AlBNP (space group P-6m2, No. 187), [1-100]–[11-20] shear strain: +3% by LDA => lowest optical phonon at the zone centre (negative if imaginary) 48.23 cm⁻¹
HfZr2TiO8 (space group C222), +1.6% uniaxial strain along [001] by PBEsol => volume 13.4 Å³/atom
zinc aluminum selenide (space group Fmm2, No. 42) by r²SCAN (remark: doubtful: it includes the strain energy of another functional's geometry) => energy relative to the I-4 order 9.238 meV/atom
CaBe2Ge2-type SrPt2As2, uniaxially strained by -0.75% along [100] by PBE => volume 20.5 Å³/atom
SnGeO2 (space group P4mm, No. 99) by HSE06@PBE => calculated smallest direct gap 2.489 eV
aluminium nitride by WC => volume 10.6 Å³/atom; vs experimental value: volume 10.43 Å³/atom (diffraction)
NaCl-type magnesium selenide by HSE06@PBE => calculated smallest direct gap 3.512 eV; vs experimental value: MgSe (zinc blende, F-43m): band gap 4.05 eV (300 K)
InAl3O6 (space group Pm) by SevenNet-0 (machine-learned potential) => energy of formation -2.46 eV/atom
Al2O3 (space group R3m) by PBE0@PBE => calculated smallest direct gap 6.391 eV; vs experimental value: Al2O3 (hR10, R-3c): band gap 8.7 eV (ceramic, >99% purity)
In3AlN2P2 (space group P3m1, No. 156), lattice fixed to that of Ga3AlN2P2 by r²SCAN => density of states within about 0.2 eV of the Fermi level 0.066 states/eV per atom
vanadium niobium oxide VNbO4 (space group Cmmm, No. 65) by PBE => energy of formation -2.48 eV/atom
PbGeSi4N8 (space group R3m, No. 160) by GFN1-xTB (tight binding) => bulk modulus 192 GPa
Sn2Si4C3Ge3 (space group Cm), +2.4% biaxial strain in the (010) plane by r²SCAN => lattice constant a 19.56 Å, lattice constant b 3.524 Å, lattice constant c 6.165 Å, density 4.719 g/cm³, mean distance to the nearest neighbour 2.109 Å, shortest distance from C to its first shell of neighbours 1.925 Å
strontium chromium phosphide SrCr9P5 (space group P6_3/mmc, No. 194) by PBE => energy of formation -0.41 eV/atom
GeSi5C2 (space group Pmm2, No. 25), +1% biaxial strain parallel to (001) by PET-OMAD-S (machine-learned potential) => energy relative to the unstrained cell 1.684 meV/atom, mean in-plane stress, positive in tension 1.822 GPa
tungsten molybdenum telluride WMoTe4, two-dimensional (2D) nanosheet by PBEsol => calculated band gap 1.18 eV
intermetallic Mn4Ga3Al (space group Pmmm, No. 47) by MACE-MPA-0 (machine-learned potential) => bulk modulus 130 GPa
yttrium scandium aluminum nitride YScAlN3 (space group Cm, No. 8), uniaxially strained by +2% along [010] by r²SCAN => hole mass (harmonic mean over directions) 0.434 m_e, energy relative to the unstrained cell 3.898 meV/atom, uniaxial stress, positive in tension 5.435 GPa
rhenium molybdenum oxide Re3MoO12 (space group P4/mmm, No. 123), lattice fixed to that of W3MoO12 by PBE (remark: doubtful) => density of states within about 0.4 eV of the Fermi level 0.210 states/eV per atom
Pd4GeSn (space group P-6m2, No. 187) by MACE-MPA-0 (machine-learned potential) (remark: without LO-TO splitting) => top optical phonon 210 cm-1
CsRbTeI6 (space group F-43m, No. 216), uniaxially strained by +3% along [001] by LDA => calculated band gap 0.67 eV
Tl3AsS3 (space group R3m, No. 160) by PET-OMAD-S (machine-learned potential) => volume 25.5 Å³/atom; vs experimental value: volume 26.41 Å³/atom (diffraction)
InAl4As3Sb2 (space group R3m, No. 160) by PBEsol => density 4.336 g/cm³, mean distance to the nearest neighbour 2.538 Å, lattice constant a 4.213 Å, lattice constant c 51.64 Å, mean distance from the In site to its 4 nearest neighbours 2.616 Å
Sc2Se2Te, two-dimensional (2D) nanosheet, in-plane εxx = εyy = +3.6% by HSEsol => calculated band gap 2.08 eV
CrMoN2 (space group P63/mmc), +1.2% biaxial strain in the (0001) plane by PBEsol => volume 9.0 Å³/atom
SnPtTe4 (space group P2/m) by rev-vdW-DF2 => density of states within about 0.2 eV of the Fermi level 0.360 states/eV per atom
bismuth aluminum selenide BiAlSe3 (space group R3c, No. 161) by MACE-MPA-0 (machine-learned potential) => elastic constant C44 12.11 GPa, Poisson's ratio (Hill average) 0.368, longitudinal speed of sound in a polycrystal 3.193 km/s, transverse speed of sound in a polycrystal 1.461 km/s, elastic Debye temperature 166.2 K
V4CN3 (space group Cmmm, No. 65) by PBE => lowest optical phonon at the zone centre (negative if imaginary) 82.81 cm⁻¹
lithium bisulfide (space group Ama2, No. 40) by PBE => energy of formation -0.78 eV/atom; vs experimental value: LiHS (phase not stated): formation enthalpy -254.4 kJ/mol
H2FeO2, two-dimensional (2D) nanosheet, in-plane εxx = εyy = +0.5% by r²SCAN => largest spin moment on one atom 3.677 μB
wurtzite CdS (space group P63mc) by rSCAN => mean electron mass 0.14 m_e; vs experimental value: electron mass 0.21 m_e (wurtzite, 300 K)
dhcp aluminium, ε_biax = +3% in the (0001) plane, all other strains zero by r²SCAN => density of states within about 0.2 eV of the Fermi level 0.391 states/eV per atom, mean Fermi velocity 13.50 10⁵ m/s, energy relative to the unstrained cell 18.86 meV/atom, mean in-plane stress, positive in tension 5.538 GPa